Calculated properties

Within HSE06, Zn3CdAl4As4O4 (P1, no. 1) is found to have a volume of 17.1 Å³/atom.
CaAgZnSi2 (I-4m2, no. 119) ((001) plane strained biaxially by -1.5%) was studied in PET-OMat-S (machine-learned potential), where its lowest optical phonon at the zone centre (negative if imaginary) equals 93.35 cm⁻¹.
Within SevenNet-l3i5 (machine-learned potential), BaIn2AgZn (I4mm) is found to have a volume of 26.9 Å³/atom.
Cs4TlBr5 (I4, no. 79) was studied in HLE16, where its mean electronic relative permittivity equals 2.259, its long-wavelength refractive index (mean over directions) equals 1.503 and its birefringence (extraordinary less ordinary index) equals -0.006.
Ba6ZrSe2S6 (Fm-3m, no. 225) was studied in r2SCAN, where its mean electronic relative permittivity equals 4.485, its long-wavelength refractive index (mean over directions) equals 2.118 and its birefringence (extraordinary less ordinary index) equals 0.000.
In experiments on LaTaO4 (Cmc21), the volume is 13.61 Å³/atom (diffraction). lanthanum orthotantalate (I41/a, no. 88) was studied in LDA, where its volume equals 13.4 Å³/atom.
Within rVV10, Ti4SnGeAs2Te4 (I-42m) (at 4.5 GPa) (remark: without LO-TO splitting) is found to have a highest zone-center phonon of 267 cm-1.
Within PBEsol, lanthanum disulphide (C2/m, no. 12) is found to have a lowest optical phonon at the zone centre (negative if imaginary) of 70.52 cm⁻¹, a mean electronic relative permittivity of 7.610 and a long-wavelength refractive index (mean over directions) of 2.759.